Computed values

DFT-PBE predicts that carborundum (Cm) has a cell length a of 10.97 Å, a cell length b of 2.806 Å, a lattice constant c of 4.540 Å, a D_calc of 3.136 g/cm3, an average distance from each atom to its closest neighbor of 1.752 Å and a lattice parameter β (conventional cell) of 114.3 degrees. In experiments on SiC (4H, P63mc), the density is 3.16 g/cm³. DFT-PBEsol predicts that ordered Sn0.25Ge0.25Si0.5O2 (Pm) (+1.5% biaxial strain in the (001) plane) has a cell length a of 4.427 Å, a cell length b of 2.910 Å, a lattice constant c of 8.751 Å, a D_calc of 5.532 g/cm3, an average distance from each atom to its closest neighbor of 1.838 Å and a smallest first-neighbour distance of silicon of 1.775 Å. DFT-PBE gives Pt3NiSi4 (Pm) a cell length a of 5.500 Å, a cell length b of 3.569 Å, a lattice constant c of 5.948 Å, a D_calc of 10.76 g/cm3, an average distance from each atom to its closest neighbor of 2.390 Å and a lattice parameter β (conventional cell) of 90.21 degrees. DFT-PBE gives L10 NiZn (P4/mmm) (+1% uniaxial strain along [110]) a cell length a of 2.732 Å, a lattice constant c of 3.250 Å, a D_calc of 8.495 g/cm3, an average distance from each atom to its closest neighbor of 2.519 Å, a smallest first-neighbour distance of zinc of 2.519 Å and a distance from zinc to the furthest atom in its first coordination sphere of 2.732 Å. Experiment gives unstrained NiZn (L1_0, P4/mmm) a = 2.76, c = 3.22 Å (small primitive tetragonal cell). DFT-PBEsol predicts that Pt4GeSi3 (Pm) (+0.5% biaxial strain in the (010) plane) has a cell length a of 5.656 Å, a cell length b of 3.601 Å, a lattice constant c of 6.002 Å, a D_calc of 12.73 g/cm3, an average distance from each atom to its closest neighbor of 2.433 Å and a smallest first-neighbour distance of germanium of 2.508 Å. DFT-PBEsol gives orthorhombic plumbous chloride a cell length a of 7.531 Å, a cell length b of 4.477 Å, a lattice constant c of 9.053 Å, a D_calc of 6.052 g/cm3 and an average distance from each atom to its closest neighbor of 2.844 Å. Experimentally, it has a = 7.605 Å (compiled crystal data, on the paper's own axes) and a density of 5.906 g/cm³ (cotunnite (Pnmb), 299 K, X-ray diffraction). DFT-PBEsol predicts that corundum-type diindium trioxide (-1% biaxial strain in the (0001) plane) has a cell length a of 5.452 Å, a lattice constant c of 14.68 Å, a D_calc of 7.320 g/cm3, an average distance from each atom to its closest neighbor of 2.119 Å, a smallest first-neighbour distance of indium of 2.119 Å and a distance from indium to the furthest atom in its first coordination sphere of 2.248 Å. Experiment gives unstrained In2O3 (corundum type, R-3c) a = 5.49, c = 14.52 Å. Experiment gives unstrained In2O3 (rhombohedral, R-3c) a density of 7.31 g/cm³. DFT-PBE gives HgMnTe2 (P-4m2) (+1.5% biaxial strain in the (001) plane) a cell length a of 4.638 Å, a lattice constant c of 6.283 Å, a D_calc of 6.274 g/cm3, an average distance from each atom to its closest neighbor of 2.763 Å, a smallest first-neighbour distance of tellurium of 2.722 Å and a distance from tellurium to the furthest atom in its first coordination sphere of 2.885 Å. DFT-PBE predicts that V2W3N5 (P-6m2) (+2.4% uniaxial strain along [0001]) has a cell length a of 2.816 Å, a lattice constant c of 14.35 Å, a D_calc of 12.19 g/cm3, an average distance from each atom to its closest neighbor of 2.151 Å, a smallest first-neighbour distance of vanadium of 2.103 Å and a distance from vanadium to the furthest atom in its first coordination sphere of 2.127 Å. DFT-PBEsol predicts that Ca3Mn2O7 (Cmcm) has a cell length a of 18.95 Å, a cell length b of 5.322 Å, a lattice constant c of 5.214 Å, a D_calc of 4.321 g/cm3, an average distance from each atom to its closest neighbor of 1.981 Å and a smallest first-neighbour distance of manganese of 1.874 Å. In the lab, Ca3Mn2O7 (Cmcm) shows a = 19.37, b = 5.27, c = 5.27 Å (diffraction, on the paper's own axes). DFT-PBE gives SrFeCO2 (P4/mmm) (spins alternating (001) planes) a cell length a of 4.039 Å, a lattice constant c of 3.625 Å, a D_calc of 5.263 g/cm3 and an average distance from each atom to its closest neighbor of 2.076 Å. DFT-r2SCAN gives ordered Ga0.5Al0.5Sb0.25P0.25As0.5 (Aem2) (-4.5% biaxial strain in the (010) plane) a cell length a of 7.756 Å, a cell length b of 8.375 Å, a lattice constant c of 10.95 Å, a D_calc of 4.634 g/cm3, an average distance from each atom to its closest neighbor of 2.384 Å and a smallest first-neighbour distance of gallium of 2.383 Å. DFT-PBE predicts that ordered Mg0.5Hg0.5F2 (Cmmm) (+1.6% biaxial strain in the (100) plane) has a cell length a of 7.128 Å, a cell length b of 7.388 Å, a lattice constant c of 3.353 Å, a D_calc of 5.660 g/cm3, an average distance from each atom to its closest neighbor of 2.090 Å and a smallest first-neighbour distance of magnesium of 2.015 Å. rev-vdW-DF2 gives GeF2 (P212121) (-4.5% biaxial strain in the (100) plane) a cell length a of 4.987 Å, a cell length b of 4.971 Å, a lattice constant c of 7.589 Å, a D_calc of 3.905 g/cm3, an average distance from each atom to its closest neighbor of 1.915 Å and a smallest first-neighbour distance of fluorine of 1.914 Å. Experiment gives GeF2 (P212121) a = 4.682, b = 5.158, c = 8.312 Å (diffraction, on the paper's own axes). Experiment gives unstrained GeF2 (orthorhombic, P212121) a density of 3.64 g/cm³ (298 K). DFT-PBEsol gives B2 TiZn a cell length a of 3.099 Å, a D_calc of 6.316 g/cm3, an average distance from each atom to its closest neighbor of 2.684 Å and a smallest separation between any zinc atom and another atom of 2.684 Å. Experiment gives it a = 3.146 Å (B2 (CsCl type)). DFT-PBEsol predicts that In2AlN3 (Imm2) has a cell length a of 3.359 Å, a cell length b of 10.16 Å, a lattice constant c of 4.787 Å, a D_calc of 6.072 g/cm3 and an average distance from each atom to its closest neighbor of 1.981 Å. DFT-PBEsol gives NbW2Mo2 (Fmm2) (-0.75% biaxial strain in the (001) plane) a cell length a of 3.139 Å, a cell length b of 4.443 Å, a lattice constant c of 22.57 Å, a D_calc of 13.77 g/cm3, an average distance from each atom to its closest neighbor of 2.716 Å and a smallest first-neighbour distance of tungsten of 2.713 Å. DFT-PBEsol gives GeIn2Te4 (I-4m2) (at 2 GPa) a cell length a of 5.886 Å, a lattice constant c of 11.45 Å, a D_calc of 6.802 g/cm3, an average distance from each atom to its closest neighbor of 2.884 Å and an average nearest-neighbor distance at the 6-coordinate In site of 2.938 Å. DFT-PBE gives Cr3Mn3Zn2C2 (P-4m2) (-0.75% biaxial strain in the (110) plane) a cell length a of 3.878 Å, a lattice constant c of 7.664 Å, a D_calc of 6.853 g/cm3, an average distance from each atom to its closest neighbor of 2.085 Å, a smallest first-neighbour distance of manganese of 1.913 Å and a distance from manganese to the furthest atom in its first coordination sphere of 1.939 Å. DFT-PBEsol gives NiCu3 (R-3m) (-1% biaxial strain in the (0001) plane) a cell length a of 2.470 Å, a lattice constant c of 24.75 Å, a D_calc of 9.496 g/cm3, an average distance from each atom to its closest neighbor of 2.470 Å, a smallest first-neighbour distance of nickel of 2.470 Å and a distance from nickel to the furthest atom in its first coordination sphere of 2.484 Å. DFT-PBE gives Tb2YCo13C2 (P6/mmm) a cell length a of 4.982 Å and a lattice constant c of 10.59 Å. DFT-PBEsol gives NbSi3C2Ge2 (Amm2) a cell length a of 3.673 Å, a cell length b of 6.122 Å, a lattice constant c of 11.09 Å, a D_calc of 4.613 g/cm3, an average distance from each atom to its closest neighbor of 2.035 Å and a smallest first-neighbour distance of germanium of 2.392 Å. DFT (LDA) predicts that K2SeO (P63mc) has a cell length a of 4.640 Å, a lattice constant c of 9.763 Å, a D_calc of 3.160 g/cm3, an average distance from each atom to its closest neighbor of 2.352 Å, a smallest first-neighbour distance of potassium of 2.723 Å and a distance from potassium to the furthest atom in its first coordination sphere of 3.505 Å. DFT (LDA) predicts that Mg2Co3Ni3C2 (P-4m2) has a cell length a of 3.709 Å, a lattice constant c of 7.449 Å, a D_calc of 6.895 g/cm3, an average distance from each atom to its closest neighbor of 2.007 Å, a smallest first-neighbour distance of nickel of 1.855 Å and a distance from nickel to the furthest atom in its first coordination sphere of 1.864 Å. DFT-PBEsol gives RuPtS4 (Cmmm) (at 6 GPa) a cell length a of 7.387 Å, a cell length b of 7.426 Å, a lattice constant c of 3.683 Å, a D_calc of 6.976 g/cm3, an average distance from each atom to its closest neighbor of 2.284 Å and a smallest first-neighbour distance of ruthenium of 2.264 Å. DFT-r2SCAN predicts that In2GaAlS5O (Cm) has a cell length a of 15.46 Å, a cell length b of 3.584 Å, a lattice constant c of 7.186 Å, a D_calc of 4.329 g/cm3, an average distance from each atom to its closest neighbor of 2.272 Å and a lattice parameter β (conventional cell) of 104.5 degrees. DFT-r2SCAN predicts that TiRuO3 (R3c) (-2% biaxial strain in the (0001) plane) has a cell length a of 4.782 Å, a lattice constant c of 15.32 Å, a D_calc of 6.467 g/cm3, an average distance from each atom to its closest neighbor of 1.961 Å, a smallest first-neighbour distance of oxygen of 1.942 Å and a distance from oxygen to the furthest atom in its first coordination sphere of 2.102 Å. DFT-PBEsol predicts that La4MnFe3Si4 (P-4m2) (+4.5% biaxial strain in the (110) plane) has a cell length a of 4.124 Å, a lattice constant c of 14.66 Å, a D_calc of 5.941 g/cm3, an average distance from each atom to its closest neighbor of 2.567 Å, a smallest first-neighbour distance of iron of 2.332 Å and a distance from iron to the furthest atom in its first coordination sphere of 2.348 Å. DFT-PBE gives ordered Zr1.5Hf1.5N4 (Imm2) a cell length a of 6.440 Å, a cell length b of 6.465 Å, a lattice constant c of 9.125 Å, a D_calc of 8.054 g/cm3 and an average distance from each atom to its closest neighbor of 2.129 Å. DFT-PBEsol predicts that TaNi3 (Pmmn) has a cell length a of 4.193 Å, a cell length b of 5.046 Å, a lattice constant c of 4.493 Å, a D_calc of 12.47 g/cm3 and an average distance from each atom to its closest neighbor of 2.498 Å. Experiment gives it a = 4.24, b = 5.1, c = 4.52 Å (diffraction, on the paper's own axes). DFT-PBE gives CuAlTi2O6 (R3) a cell length a of 5.054 Å, a lattice constant c of 13.63 Å, a D_calc of 4.664 g/cm3, an average distance from each atom to its closest neighbor of 1.909 Å, a smallest first-neighbour distance of aluminum of 1.910 Å and a distance from aluminum to the furthest atom in its first coordination sphere of 1.991 Å. DFT-PBEsol predicts that ordered Ge0.5Si0.5O2 (P21) (+1.5% uniaxial strain along [100]) has a cell length a of 5.074 Å, a cell length b of 5.036 Å, a lattice constant c of 7.032 Å, a D_calc of 3.044 g/cm3, an average distance from each atom to its closest neighbor of 1.665 Å and a smallest first-neighbour distance of oxygen of 1.620 Å.